Calculated properties

Q: What does DFT (r2SCAN) give for ZrRh6Al in #123 (-1% (001) biaxial strain)?
A: The atomic volume is 14.4 Å³/atom.

Task: estimate the rev-vdW-DF2 result for Ge4SnS3Te2 in #160.
Answer: enthalpy of formation -0.27 eV per atom

Task: estimate the DFT (PBEsol) result for ZrNb2VN4 in #10 (ferromagnetic (001) planes stacked antiferromagnetically).
Answer: computed electronic band gap 0.00 eV

Task: estimate the DFT (LDA) result for InBi in P4/nmm (+2.4% biaxial strain in the (110) plane, other dimensions held).
Answer: average in-plane stress (tensile positive) 1.982 GPa

Task: estimate the PET-OMat-S (machine-learned potential) result for Ba2TiRuO6 in #139.
Answer: atomic volume 13.2 Å³/atom

Q: What does DFT (PBEsol) give for C4H7I2NTe2 in #9?
A: The avg. 1NN shell distance (Te site) is 2.119 Å.

Task: estimate the r2SCAN+D3(BJ)-ATM result for C18H4Cl4As4S4 in #2 (under 0.5 GPa).
Answer: atomic volume 15.5 Å³/atom

Task: estimate the rVV10 result for C6HF5O in #9 (-1% uniaxial strain parallel to [100]) (remark: doubtful).
Answer: directional harmonic mean hole mass ⟨1/mh*⟩⁻¹ 6.297 m₀

Q: What does PET-MAD-S 1.6 (machine-learned potential) give for CaIn2Pb in #123?
A: The K0 is 40 GPa.

Q: What does SevenNet-0 (machine-learned potential) give for YGaF6 in #225?
A: The isotropic shear modulus μ (Hill approximation) is 36.70 GPa, the Young's modulus (Voigt–Reuss–Hill average) is 97.31 GPa, the C11 is 218.0 GPa, the C12 is 30.60 GPa, the C44 is 17.23 GPa and the polycrystalline Poisson's ratio ν (Hill average) is 0.326.

Task: estimate the DFT (r2SCAN) result for FeNi2Se4 in #12 (↑↑↓) (remark: doubtful).
Answer: atomic volume 17.6 Å³/atom

Task: estimate the hybrid DFT (HSE06) result for Mg6MnAs2 in #189 (-0.75% uniaxial strain parallel to [0001]).
Answer: electronic DOS in a window of about ±0.2 eV centered on the Fermi energy 0.214 states/eV per atom, spin polarisation near the Fermi level -78.41 % and maximum site-projected spin moment 4.232 Bohr magnetons

Task: estimate the hybrid DFT (HSE06) result for CdZnSi2O6 in #156.
Answer: computed smallest direct gap 1.671 eV and median energy of optical transitions 10.85 eV

Task: estimate the AM05 result for hafnium dodecaboride in #225.
Answer: electronic DOS in a window of about ±0.4 eV centered on the Fermi energy 0.098 states/eV per atom

Task: estimate the PBEsol+DMFT result for Fe7SnAl4 in #164 (in the Fe7GaAl4 lattice).
Answer: largest long-lived d-shell local moment in the paramagnetic state 1.534 Bohr magnetons, maximum instantaneous local moment of a d shell 2.195 Bohr magnetons and m*/m_band 3.507

Q: What does r2SCAN-L give for LiY2Cu2 in #127 (remark: doubtful: it includes the strain energy of another functional's geometry)?
A: The enthalpy of formation is -0.16 eV per atom.

Task: estimate the DFT (r2SCAN) result for MgSn3O4 in #107 (in the CdSn3O4 lattice).
Answer: directional harmonic mean hole mass ⟨1/mh*⟩⁻¹ 1.166 m₀

Q: What does PBEsol+DMFT give for CdCr2TiO6 in R3?
A: The largest long-lived d-shell local moment in the paramagnetic state is 2.904 Bohr magnetons and the maximum instantaneous local moment of a d shell is 3.049 Bohr magnetons.

Task: estimate the hybrid DFT (HSE06) result for Au4CuZnGa2 in P4/mmm.
Answer: electronic DOS in a window of about ±0.2 eV centered on the Fermi energy 0.204 states/eV per atom

Task: estimate the PET-OMAD-S (machine-learned potential) result for Cu4P3S4 in #2 (remark: without LO-TO splitting).
Answer: ω_max(Γ) 519 cm-1

Task: estimate the DFT (PBEsol) result for TiWRuCo3 in R3m (remark: doubtful).
Answer: maximum site-projected spin moment 0.078 Bohr magnetons

Task: estimate the DFT (r2SCAN) result for NiMoF6 in #148 (+2.4% uniaxial strain parallel to [0001]).
Answer: computed electronic band gap 0.58 eV

Q: What does RPA@PBEsol give for V2CrB6 in #191 (remark: doubtful: it includes the strain energy of another functional's geometry)?
A: The enthalpy of formation is -0.58 eV per atom.

Task: estimate the r2SCAN+rVV10 result for Mo2Zr2S5Te3 in #156 (in the Mo2W2S5Te3 lattice).
Answer: average distance from each atom to its closest neighbor 2.544 Å and ⟨d⟩ from the Zr site to its 6 NNs 2.629 Å

Q: What does WC give for La3HgO in #221?
A: The enthalpy of formation is -1.50 eV per atom.

Task: estimate the DFT (LDA) result for RuCuP in #216.
Answer: electronic DOS in a window of about ±0.2 eV centered on the Fermi energy 0.471 states/eV per atom and average electron speed at the Fermi level 6.293 10⁵ m/s

Task: estimate the DFT (PBEsol) result for CoPt3Cu4 in #12.
Answer: atomic volume 12.9 Å³/atom

Q: What does hybrid DFT (HSE06) give for Cu2NiSn in #123?
A: The atomic volume is 13.7 Å³/atom.
When Cu2NiSn (Fm-3m) is measured, the volume is 13.26 Å³/atom (diffraction).

Q: What does hybrid DFT (HSE06) give for CaTa7O9 in #123?
A: The K0 is 241 GPa.

Task: estimate the DFT (r2SCAN) result for V3Ru2 in P4/mmm.
Answer: atomic volume 13.3 Å³/atom

Q: What does DFT (r2SCAN) give for Ti2WPt3 in #156 (under 6 GPa)?
A: The spin polarisation near the Fermi level is 17.11 % and the maximum site-projected spin moment is 0.653 Bohr magnetons.

Q: What does DFT (PBEsol) give for Ba2Fe3O5 in Cmmm (on the lattice of Ba2Cu3O5)?
A: The average distance from each atom to its closest neighbor is 2.076 Å and the ⟨d⟩ from the Fe site to its 4 NNs is 1.950 Å.